Calculated properties

tetragonal RbMnTe₂ [I4̄m2] by r2SCAN+rVV10 → maximum atomic magnetic moment μ_max 4.13 μ_B, volume magnetization μ_0M 0.34 T, magnitude of the spin polarisation of the Fermi-level density of states 100 %, ferromagnetic stabilization energy relative to the lowest competing magnetic order 29 meV per magnetic atom
monoclinic cobalt manganite [Cm] by r2SCAN+rVV10 → maximum atomic magnetic moment μ_max 3.78 μ_B, volume magnetization μ_0M 0.48 T; vs expt.: CoMn2O4 (spinel): saturation moment per atom = 0.014 μB (4 K)
tetragonal ScZr₇Co₁₆In₈ [I4mm] by r2SCAN → maximum atomic magnetic moment μ_max 1.43 μ_B, volume magnetization μ_0M 0.00 T, magnitude of the spin polarisation of the Fermi-level density of states 3 %, ferromagnetic stabilization energy relative to the lowest competing magnetic order -86 meV per magnetic atom
tetragonal KFe₂S₂ [I4/mmm] by r2SCAN → maximum atomic magnetic moment μ_max 2.97 μ_B, volume magnetization μ_0M 0.00 T, ferromagnetic stabilization energy relative to the lowest competing magnetic order -79 meV per magnetic atom
orthorhombic Fe₃O₅(OH) [Cmc2₁] by r2SCAN+U → maximum atomic magnetic moment μ_max 3.74 μ_B, volume magnetization μ_0M 0.00 T, magnitude of the spin polarisation of the Fermi-level density of states 0.0 %, ferromagnetic stabilization energy relative to the lowest competing magnetic order -87 meV per magnetic atom
orthorhombic Eu₂MgAg [Amm2] by PBE → maximum atomic magnetic moment μ_max 6.91 μ_B, volume magnetization μ_0M 0.00 T, magnitude of the spin polarisation of the Fermi-level density of states 0.0 %, ferromagnetic stabilization energy relative to the lowest competing magnetic order -1 meV per magnetic atom
monoclinic Rb₂Fe(SO₄)F₂ [P2₁/m] by r2SCAN+U (remark: the magnetic order is undecided) → maximum atomic magnetic moment μ_max 3.47 μ_B, volume magnetization μ_0M 0.28 T, ferromagnetic stabilization energy relative to the lowest competing magnetic order 0.0 meV per magnetic atom
cubic W₃Co₂Si [Fd3̄m] by r2SCAN (remark: the magnetic order is undecided) → maximum atomic magnetic moment μ_max 1.21 μ_B, volume magnetization μ_0M 0.45 T, magnitude of the spin polarisation of the Fermi-level density of states 19 %
full-Heusler TiMnRh₂ by r2SCAN → maximum atomic magnetic moment μ_max 3.99 μ_B, volume magnetization μ_0M 1.00 T, magnitude of the spin polarisation of the Fermi-level density of states 25 %, ferromagnetic stabilization energy relative to the lowest competing magnetic order 82.9 meV per magnetic atom
PuB2 [P6/mmm] by r2SCAN → maximum atomic magnetic moment μ_max 4.21 μ_B, volume magnetization μ_0M 0.00 T, magnitude of the spin polarisation of the Fermi-level density of states 0.0 %, ferromagnetic stabilization energy relative to the lowest competing magnetic order -122 meV per magnetic atom
monoclinic V₃B₂O₈ [C2/m] by PBE → maximum atomic magnetic moment μ_max 1.08 μ_B, volume magnetization μ_0M 0.00 T, magnitude of the spin polarisation of the Fermi-level density of states 0.0 %, ferromagnetic stabilization energy relative to the lowest competing magnetic order -18 meV per magnetic atom
BaFe4O5 [Immm] by r2SCAN+U → maximum atomic magnetic moment μ_max 3.46 μ_B, volume magnetization μ_0M 0.00 T, ferromagnetic stabilization energy relative to the lowest competing magnetic order -45 meV per magnetic atom
L21 ScCo₂Si by r2SCAN → maximum atomic magnetic moment μ_max 1.04 μ_B, volume magnetization μ_0M 0.00 T, magnitude of the spin polarisation of the Fermi-level density of states 0.0 %, ferromagnetic stabilization energy relative to the lowest competing magnetic order -9.6 meV per magnetic atom
Rb2NaGdCl6 [I4/m] by r2SCAN+rVV10 (remark: the magnetic order is undecided) → maximum atomic magnetic moment μ_max 6.94 μ_B, volume magnetization μ_0M 0.28 T, ferromagnetic stabilization energy relative to the lowest competing magnetic order 0.0 meV per magnetic atom
tetragonal Mn₃Co₆Sn₂As [I4/mmm] by r2SCAN → maximum atomic magnetic moment μ_max 3.45 μ_B, volume magnetization μ_0M 1.23 T, magnitude of the spin polarisation of the Fermi-level density of states 72 %, ferromagnetic stabilization energy relative to the lowest competing magnetic order 118 meV per magnetic atom
NaCrSi₂O₆ pyroxene by PBE → maximum atomic magnetic moment μ_max 2.36 μ_B, volume magnetization μ_0M 0.00 T, ferromagnetic stabilization energy relative to the lowest competing magnetic order -2 meV per magnetic atom; vs expt.: ordered moment = 2.3 μB (for Cr)